DFT results

crystal & space group & system & experiment & method & remark & highest zone-center phonon frequency [cm⁻¹] \\
\hline
Cu2IrMg6 & P-3m1 & - & - & PBEsol & without LO-TO splitting & 324 \\
CuLa2LiO2S2 & P-4m2 & (100)-plane biaxial strain: +1.6%, cell clamped out of plane & - & r²SCAN+D4 & without LO-TO splitting & 480 \\
BiGeTe2 & R-3m & - & - & vdW-DF2 & without LO-TO splitting & 114 \\
Al2GaScN4 & R3m & - & - & SOGGA & without LO-TO splitting & 782 \\
TaLaO4 & P2/c & - & TaLaO4 (P21/c): highest zone-centre phonon = 832 cm⁻¹ (polycrystal, 97.5% dense, infrared reflectivity fit) & PET-OMAD-S (machine-learned potential) & without LO-TO splitting & 756 \\
thortveitite-type Sc2Ge2O7 & C2/m & +1.5% isotropic strain within the (100) plane & - & MACE-MPA-0+D3(BJ) (machine-learned potential) & without LO-TO splitting & 932 \\
MgNi3Ag2 & P-3m1 & - & - & HSE06 & without LO-TO splitting & 274 \\
Ge4Sn2S4TeSe & Cm & -1.5% biaxial strain in the (001) plane, other dimensions held & - & PBEsol & without LO-TO splitting & 251 \\
Li3Cs3P2 & R-3m & - & - & r2SCAN & without LO-TO splitting & 526 \\
LaKO2 & R3m & - & - & r2SCAN & without LO-TO splitting & 422 \\
CdZnO2 & P4/mmm & under uniaxial strain of +2.4% in the [001] direction & - & r2SCAN & without LO-TO splitting & 444 \\
Ti & P6/mmm & - & - & LDA & without LO-TO splitting & 220 \\
ZnY2C & P63/mmc & - & - & PBEsol & without LO-TO splitting & 410 \\
gamma′-Ni3Al & Pm-3m & +2% uniaxial strain along [001] & - & vdW-DF2 & without LO-TO splitting & 285 \\
AlNi2W & P63/mmc & - & - & PBEsol & without LO-TO splitting & 407 \\
B7N4As3 & I-4m2 & - & - & r2SCAN & without LO-TO splitting & 1026 \\
AuPd3 & I4/mmm & (100)-plane biaxial strain: -2.25%, cell clamped out of plane & - & HSE06 & without LO-TO splitting & 219 \\
B3P2Sb & P3m1 & - & - & r2SCAN & without LO-TO splitting & 801 \\
Ag2CuAu3 & C2/m & under uniaxial strain of +3% in the [010] direction & - & PET-MAD-S 1.6 (machine-learned potential) & without LO-TO splitting & 177 \\
VHfS4 & P2/m & - & - & rVV10 & without LO-TO splitting & 341 \\
Pt4Ru & I4/m & - & - & MACE-MPA-0 (machine-learned potential) & without LO-TO splitting & 163 \\
Mg3CaSe4 & Cm & under uniaxial strain of -2.4% in the [010] direction & - & PBEsol & without LO-TO splitting & 303 \\
Pt8Ta & I4/mmm & under uniaxial strain of +0.8% in the [100] direction & - & r2SCAN & without LO-TO splitting & 176 \\
Ir2CuGa & Fm-3m & on the lattice of Ir2CuAl & - & HSE06 & without LO-TO splitting & 239 \\
CaNiBN & P4/nmm & - & - & PBEsol & without LO-TO splitting & 1249 \\
Zr2CuGe & P4/mmm & on the lattice of Ti2CuGe & - & N12 & without LO-TO splitting & 325 \\
SnAg2MgTe4 & I-4 & under uniaxial strain of +2.4% in the [100] direction & - & r2SCAN & without LO-TO splitting & 248 \\
Cd2SeTe & I-42d & at p = 0.5 GPa & - & PBEsol & without LO-TO splitting & 185 \\
Al3InSc2N6 & P-3m1 & - & - & PET-OMAD-S+D3(BJ) (machine-learned potential) & without LO-TO splitting & 744 \\
cubic perovskite TaCsO3 & - & - & - & r2SCAN & without LO-TO splitting & 431 \\
rock-salt CrC & - & +1.6% isotropic strain within the (110) plane & - & HSE06 & without LO-TO splitting & 492 \\
Ga2AlNP2 & P3m1 & - & - & PET-OMAD-S+D3(BJ) (machine-learned potential) & without LO-TO splitting & 684 \\